- Ba9FeO10 in P-3m1: r2SCAN+U largest atom-resolved magnetic moment 2.90 Bohr magnetons, μ_0M_s 0.00 T, energy of the lowest non-ferromagnetic order relative to the ferromagnetic state -41 meV per magnetic atom
- FrRbHfF6 in F-43m: r²SCAN formation energy per atom -3.64 eV atom⁻¹
- tetragonal Sr2NiWO6: HSE06 calculated Eg 4.06 eV; vs experiment: band gap 3.17 eV (powder, diffuse reflectance)
- Sr(OH)F in P4/nmm: r2SCAN+rVV10 ρ 4.46 g/cm³, E_coh 4.87 eV atom⁻¹
- CrRuSbO6 in P42nm: r2SCAN+U ρ 6.37 g/cm³, decomposition energy (negative if stable) 6 meV per atom
- FeRh2Se4 in C2/m: r²SCAN formation energy per atom -0.44 eV atom⁻¹
- ZrMn6Fe2Sn4 in P6/mmm: r²SCAN ρ 7.31 g/cm³, decomposition energy (negative if stable) 163 meV per atom, E_coh 3.62 eV atom⁻¹, total density of states (TDOS) at EF 0.48 per eV per atom
- Li3P7 in P63: r²SCAN formation energy per atom -0.40 eV atom⁻¹
- KFe2S3 in Cmcm: r2SCAN+rVV10 net magnetization 0.00 μ_B/atom
- AcCdInO4 in P4122: r²SCAN ρ 7.50 g/cm³, decomposition energy (negative if stable) 187 meV per atom, E_coh 4.79 eV atom⁻¹
- Bi2Th3Te5 in I-43m: r2SCAN+rVV10 ρ 8.71 g/cm³, decomposition energy (negative if stable) 309 meV per atom, E_coh 4.54 eV atom⁻¹, total density of states (TDOS) at EF 0.91 per eV per atom
- Zr3Ti2Sn3C in P63/mcm: r²SCAN net magnetization 0.00 μ_B/atom
- KPt2P in P63/mmc: r²SCAN mean atomic volume 22.6 Å³/atom
- La2CrOI6 in P21/m: r2SCAN+U largest atom-resolved magnetic moment 3.77 Bohr magnetons, μ_0M_s 0.00 T, energy of the lowest non-ferromagnetic order relative to the ferromagnetic state -3 meV per magnetic atom
- rhombohedral double perovskite La2NiMnO6, transition: Curie: PBE+U linear response Weiss temperature from linear-response exchange parameters 392 K, magnon bandwidth from linear-response theory 223 meV, spin stiffness D from linear-response theory 191 meV Å²; vs experiment: La2NiMnO6 (double perovskite): Curie-Weiss temperature 274 K (ceramic, Curie-Weiss fit)
- Hf6RuTe2 in P-62m: PBE formation energy per atom -0.45 eV atom⁻¹
- BaFeAlO4 in C2: r2SCAN+U largest atom-resolved magnetic moment 3.68 Bohr magnetons, μ_0M_s 0.00 T, energy of the lowest non-ferromagnetic order relative to the ferromagnetic state -238 meV per magnetic atom
- Ni2SbF6 in P-31m: r2SCAN+rVV10 formation energy per atom -2.00 eV atom⁻¹
- LuRhO3 in Pnma: G0W0@r2SCAN calculated difference between the direct and fundamental G0W0 band gaps without excitonic effects 0.04 eV
- KInSiS4 in I-4: HSE06 calculated smallest valence-to-conduction band separation at the same k-point 4.24 eV
- CdSnSeBr2 in Cmcm: r2SCAN+rVV10 mean atomic volume 28.2 Å³/atom
- Cs2MnAuF8 in P-1: r2SCAN+U+rVV10 ρ 5.28 g/cm³
- CaO2 in Pnma: HSE06 calculated Eg 4.70 eV
- Mg2ZnP2 in P3m1: r2SCAN+rVV10 ρ 3.23 g/cm³, E_coh 3.12 eV atom⁻¹